Relaxed structures from a DFT study of BP (F-43m) with Mg on 6.25% of the B sites (2.7×10²¹ cm⁻³); periodic array of neutral dopants, at the undoped r2SCAN lattice

They can include metastable forms, forms that only their symmetry keeps from distorting, and reference structures, such as a clean host or a free molecule. Many lattices were held, and may come from another functional.

A doped cell (MgB15P16), relaxed in r2SCAN on the undoped crystal's lattice:
{"group": "I-43m", "cell": {"a": 9.072}, "sites": [["B", "6b", 0, 0, 0.5], ["B", "24g", 0.0003, 0.2547, 0.2547], ["Mg", "2a", 0, 0, 0], ["P", "8c", 0.1448, 0.1448, 0.1448], ["P", "24g", 0.1222, 0.1222, 0.6242]]}
